Calculated properties

rutile TiO2 (P42/mnm)
functional: vdW-DF-cx
volume: 10.4 A^3/atom
lab value: volume = 10.40 Å³/atom (diffraction)

CuNbRh<sub>2</sub> (P4/mmm, no. 123)
functional: hybrid DFT (HSE06)
mean density of states in a window of roughly ±0.4 eV centred on E<sub>F</sub>: 0.200 states/eV per atom

Mo<sub>5</sub>W<sub>4</sub> (I4/mmm, no. 139), substitutional rhenium impurity at the tungsten site, 1-in-12 replacement
functional: DFT (r2SCAN)
length of lattice vector a: 9.468 Å
cell parameter along the c axis: 3.154 Å
doped-site bond distance d<sub>avg</sub>, averaged over the 8 nearest neighbours: 2.725 Å
change in average atomic volume: -0.248 %

Co<sub>3</sub>Mn<sub>4</sub>Ni (I4/mmm, no. 139)
functional: hybrid DFT (HSE06)
remark: doubtful: it includes the strain energy of another functional's geometry
ΔH<sub>f</sub>: -0.07 eV atom⁻¹

AgCuMg<sub>4</sub> (I422, no. 97), (100) face, 6.5-Å-thick slab
functional: HISS
WF: 3.31 eV

AlLa<sub>2</sub>Si (Amm2, no. 38)
functional: DFT (PBEsol)
bulk modulus: 57 GPa

Fe<sub>2</sub>Ni (Pnma, no. 62)
functional: BEEF-vdW
mean density of states in a window of roughly ±0.4 eV centred on E<sub>F</sub>: 0.937 states/eV per atom
spin polarization near the Fermi level: -52.66 %
largest local spin magnetic moment μ<sub>spin</sub>: 2.628 μB

Ir6Al2B (Fm-3m), (111) surface, 9.1 Å film
functional: r²SCAN+rVV10
mean density of states in a window of roughly ±0.2 eV centred on E<sub>F</sub>: 0.831 states/eV per atom

InGa2AlAs4 (Amm2), neutral Ga vacancy, 64-atom cell, from the pure elements
functional: r²SCAN+SOC
remark: doubtful: it includes the strain energy of another functional's geometry
ΔE<sub>f</sub>: 3.67 eV

PbSi<sub>2</sub>Sn<sub>3</sub> (I-4m2, no. 119)
functional: DFT (r2SCAN)
length of lattice vector a: 4.398 Å
cell parameter along the c axis: 18.97 Å
theoretical density: 5.608 g/cm³
average nearest-neighbor distance ⟨d<sub>NN</sub>⟩: 2.674 Å
mean separation ⟨d⟩ between lead and its 4 closest neighbors: 2.852 Å

CsCuK<sub>4</sub>O<sub>2</sub>Se (P4/mmm, no. 123), substitutional nitrogen impurity at the oxygen site, 1-in-8 replacement
functional: DFT (r2SCAN)
total spin magnetic moment of the cell: 1 μB
largest local spin magnetic moment μ<sub>spin</sub>: 0.477 μB

Au<sub>2</sub>Sn<sub>2</sub>Zn<sub>3</sub> (P6<sub>3</sub>/mmc, no. 194), neutral gold on the zinc site (11-fold site), 42 atoms per supercell
functional: vdW-DF-C09
mean density of states in a window of roughly ±0.4 eV centred on E<sub>F</sub>: 0.318 states/eV per atom

ordered In<sub>0.125</sub>Ga<sub>0.875</sub>N (Pm, no. 6), substitutional aluminum impurity at the gallium site (site 2 of 7), 1-in-14 replacement
functional: hybrid DFT (HSE06)
energy of substitution: -1.83 eV

Sn2GeSi (P-3m1)
functional: DFT (LDA)
mean density of states in a window of roughly ±0.2 eV centred on E<sub>F</sub>: 0.231 states/eV per atom

Sb<sub>7</sub>Y (Cm, no. 8), middle dopant pair
functional: PBEsol0
remark: doubtful: it includes the strain energy of another functional's geometry
pair interaction energy (negative = attractive): -0.432 eV

Rh<sub>3</sub>W (P6<sub>3</sub>/mmc, no. 194), substitutional palladium impurity at the rhodium site, 1-in-18 replacement
functional: DFT (r2SCAN)
length of lattice vector a: 5.473 Å
cell parameter along the c axis: 4.347 Å
doped-site bond distance d<sub>avg</sub>, averaged over the 12 nearest neighbours: 2.726 Å
change in average atomic volume: 0.318 %

Ca<sub>2</sub>CdPt<sub>2</sub> (Immm, no. 71)
functional: hybrid DFT (HSE06)
mean density of states in a window of roughly ±0.2 eV centred on E<sub>F</sub>: 0.327 states/eV per atom

La2SiO5 (P21/c)
functional: vdW-DF3-opt2
computed max. energy gap near E<sub>F</sub>: 4.540 eV
computed energy gap between occupied and unoccupied states: 4.540 eV
lab value: optical gap = 4.94 eV (undoped, indirect Tauc plot, diffuse reflectance)

Al<sub>6</sub>CoGa<sub>2</sub> (Immm, no. 71), (001) face, 12.5-Å-thick slab
functional: DFT (LDA)
remark: doubtful: it includes the strain energy of another functional's geometry
surface energy: 1.07 J/m²

FeSc<sub>5</sub>Zn<sub>4</sub> (P4/mmm, no. 123), (110) face, 9.1-Å-thick slab
functional: DFT (r2SCAN)
magnetization M: 0.04 μB per atom

Pd<sub>2</sub>Ta (Immm, no. 71), (100) face, 5.7-Å-thick slab
functional: DFT (r2SCAN)
computed bandgap: 0.00 eV

Al7P3As3Sb (Imm2)
functional: Hartree-Fock
computed max. energy gap near E<sub>F</sub>: 6.597 eV
computed energy gap between occupied and unoccupied states: 6.597 eV

CsNbO<sub>8</sub>P<sub>2</sub> (C2/m, no. 12), neutral copper at an interstitial site, 36 atoms per supercell
functional: DFT (r2SCAN)
total spin magnetic moment of the cell: 1 μB
largest local spin magnetic moment μ<sub>spin</sub>: 0.251 μB

O<sub>4</sub>SnV (Cmmm, no. 65)
functional: HISS
computed bandgap: 4.04 eV

C<sub>4</sub>MoTa<sub>4</sub>V (P-1, no. 2), substitutional tungsten impurity at the tantalum site (site 2 of 2), 1-in-12 replacement
functional: N12
remark: doubtful: it includes the strain energy of another functional's geometry
energy of substitution: 0.88 eV

AuNPtSr<sub>2</sub> (P4/mmm, no. 123), neutral vacancy on the gold sublattice, 30-atom cell, μ<sub>i</sub> = μ<sub>i</sub>(pure element)
functional: DFT (r2SCAN)
ΔE<sub>f</sub>: 1.26 eV

Co<sub>2</sub>Pt<sub>6</sub>RhSc<sub>3</sub> (C2/m, no. 12)
functional: DFT (PBEsol)
magnetization M: 0.30 μB per atom

F<sub>2</sub>MgMn<sub>2</sub>O<sub>8</sub>P<sub>2</sub> (P-1, no. 2), substitutional tin impurity at the phosphorus site, 1-in-4 replacement
functional: PBEsol+DMFT
largest lasting magnetic moment of any d shell in the paramagnetic regime: 3.958 μB
largest instantaneous d-electron local moment: 4.031 μB

AuHf<sub>2</sub>Pd<sub>2</sub> (Cmcm, no. 63), (110) face, 9.3-Å-thick slab
functional: OFR2
WF: 3.76 eV

AtBa<sub>2</sub>N<sub>2</sub> (C2/c, no. 15)
functional: DFT (r2SCAN)
volume: 28.2 A^3/atom

ordered NbSe<sub>1.75</sub>S<sub>0.25</sub> (P3m1, no. 156)
functional: DFT (LDA)
remark: doubtful: it includes the strain energy of another functional's geometry
ΔE<sub>mix</sub> vs. P-3m1 NbSe<sub>2</sub> and P-3m1 NbS<sub>2</sub>: 0.998 meV/atom

ordered In<sub>0.5</sub>Ga<sub>0.5</sub>As (Pmm2, no. 25), substitutional phosphorus impurity at the arsenic site (next to 3 Ga and 1 In), 1-in-12 replacement
functional: hybrid DFT (HSE06)
computed max. energy gap near E<sub>F</sub>: 0.706 eV
computed energy gap between occupied and unoccupied states: 0.706 eV
lab value: In0.5Ga0.5As (alloy): band gap = 0.8 eV (polycrystal, 100 K, direct, n = 5e16 to 2.5e18 cm-3, photoconductivity)